Simulation summary

Within PBE, InGaSb2 in R-3m is found to have a C13 of 48.62 GPa, a C33 of 57.31 GPa, a C44 of 29.07 GPa, a ν_VRH of 0.380, a longitudinal wave velocity of the polycrystalline aggregate of 3.244 km s⁻¹ and a polycrystalline shear wave velocity of 1.429 km s⁻¹.
ZrSiO4 in Cmmm was studied in PBE, where its calculated minimum direct band gap equals 1.401 eV.
Sc2InGaO6 in R3 (uniaxial strain ε = -2.25% along [11-20]) was studied in HSE06, where its calculated VBM–CBM gap equals 4.78 eV.
Within r2SCAN, Hf2N2Te in P-3m1 is found to have a B_0 of 153 GPa.
Cs3AuSe in P6_3/mmc was studied in r2SCAN, where its density equals 4.047 g cm⁻³, its average distance from each atom to its closest neighbor equals 3.540 angstrom, its cell parameter a equals 8.427 angstrom, its unit cell dimension c equals 9.002 angstrom and its mean Se-site bond distance (CN = 6) equals 3.371 angstrom.
O3-NaScO2 was studied in PBEsol, where its cell parameter a equals 3.150 angstrom, its unit cell dimension c equals 16.23 angstrom, its density equals 3.570 g cm⁻³ and its average distance from each atom to its closest neighbor equals 2.201 angstrom. Experiment gives it a = 3.166, c = 16.27 Å (diffraction).
Within PBE, ScB3O6 in C2 is found to have a density of 2.417 g cm⁻³, an average distance from each atom to its closest neighbor of 1.445 angstrom, a cell parameter a of 6.101 angstrom, a b of 5.985 angstrom, a unit cell dimension c of 6.533 angstrom and a β angle of the conventional unit cell of 92.80 deg.
Within PBEsol, Y4Al4Ge3Si in Amm2 is found to have a formation enthalpy of -0.72 eV/atom.